1. Cs4ZnP2 in R-3m, +1.6% biaxial strain in the (0001) plane, other dimensions held: r2SCAN (remark: without LO-TO splitting) maximum zone-center phonon frequency (no LO-TO splitting) 410 cm⁻¹
2. Sr2CN2ClBr in Cm: PBEsol (remark: without LO-TO splitting) maximum zone-center phonon frequency (no LO-TO splitting) 2016 cm⁻¹
3. Na2BrCl in Cmmm: r2SCAN (remark: without LO-TO splitting) maximum zone-center phonon frequency (no LO-TO splitting) 213 cm⁻¹
4. GaIn3Se3S in Cm, P = 6 GPa: r2SCAN+D3(BJ) (remark: without LO-TO splitting) maximum zone-center phonon frequency (no LO-TO splitting) 317 cm⁻¹
5. Gd3AlC in Pm-3m: HSEsol (remark: without LO-TO splitting) maximum zone-center phonon frequency (no LO-TO splitting) 250 cm⁻¹
6. Rh5W3 in Amm2, P = 4.5 GPa: r2SCAN (remark: without LO-TO splitting) maximum zone-center phonon frequency (no LO-TO splitting) 254 cm⁻¹
7. IrNaCs2Cl6 in P-3m1: PBEsol (remark: without LO-TO splitting) maximum zone-center phonon frequency (no LO-TO splitting) 315 cm⁻¹
8. Cd3HgTe4 in R3m, at 1 GPa: PBEsol (remark: without LO-TO splitting) maximum zone-center phonon frequency (no LO-TO splitting) 160 cm⁻¹
9. VPd in P4/mmm: HSE06 (remark: without LO-TO splitting) maximum zone-center phonon frequency (no LO-TO splitting) 250 cm⁻¹
10. NiCo5Pt2Ge4 in Fmm2: PBEsol (remark: without LO-TO splitting) maximum zone-center phonon frequency (no LO-TO splitting) 344 cm⁻¹
11. half-Heusler PdTiGe, (110) in-plane biaxial strain of +0.75%: r2SCAN (remark: without LO-TO splitting) maximum zone-center phonon frequency (no LO-TO splitting) 246 cm⁻¹
12. chalcopyrite copper indium sulfide, (100) in-plane biaxial strain of -1%: r2SCAN (remark: without LO-TO splitting) maximum zone-center phonon frequency (no LO-TO splitting) 323 cm⁻¹; vs expt.: unstrained CuInS2 (I-42d): highest zone-centre phonon = 328 cm⁻¹ (infrared spectroscopy)
13. In3P2As in I-4m2: GFN1-xTB (tight binding) (remark: without LO-TO splitting) maximum zone-center phonon frequency (no LO-TO splitting) 339 cm⁻¹
14. HfZrC2 in R3m: r2SCAN (remark: without LO-TO splitting) maximum zone-center phonon frequency (no LO-TO splitting) 683 cm⁻¹
15. GeSiC2 in R3m, P = 5 GPa: r2SCAN (remark: without LO-TO splitting) maximum zone-center phonon frequency (no LO-TO splitting) 929 cm⁻¹
16. LiNbO3-type MgTiO3 in R3c: PET-OMat-S (machine-learned potential) (remark: without LO-TO splitting) maximum zone-center phonon frequency (no LO-TO splitting) 766 cm⁻¹; vs expt.: MgTiO3 (R-3): highest zone-centre phonon = 714 cm⁻¹ (powder, 293 K, Raman spectroscopy)
17. RhIr2V in P4/mmm: HSE06 (remark: without LO-TO splitting) maximum zone-center phonon frequency (no LO-TO splitting) 241 cm⁻¹
18. RuB2 in Pmmn: PBEsol (remark: without LO-TO splitting) maximum zone-center phonon frequency (no LO-TO splitting) 836 cm⁻¹
19. In4ZnCdO8 in F-43m: r2SCAN (remark: without LO-TO splitting) maximum zone-center phonon frequency (no LO-TO splitting) 632 cm⁻¹
20. Ga2Ca2S5 in P-3m1: rVV10 (remark: without LO-TO splitting) maximum zone-center phonon frequency (no LO-TO splitting) 444 cm⁻¹
21. CdPd in Pnma: HSE06 (remark: without LO-TO splitting) maximum zone-center phonon frequency (no LO-TO splitting) 177 cm⁻¹
22. SrLi2Al3 in P6/mmm: PBEsol (remark: without LO-TO splitting) maximum zone-center phonon frequency (no LO-TO splitting) 448 cm⁻¹
23. HgO in P3221, +3% biaxial strain in the (11-20) plane: r2SCAN+D3(BJ) (remark: without LO-TO splitting) maximum zone-center phonon frequency (no LO-TO splitting) 608 cm⁻¹
24. Cu4ZrTe4 in I-42m, on the lattice of Cu4TiTe4: PBEsol (remark: without LO-TO splitting) maximum zone-center phonon frequency (no LO-TO splitting) 266 cm⁻¹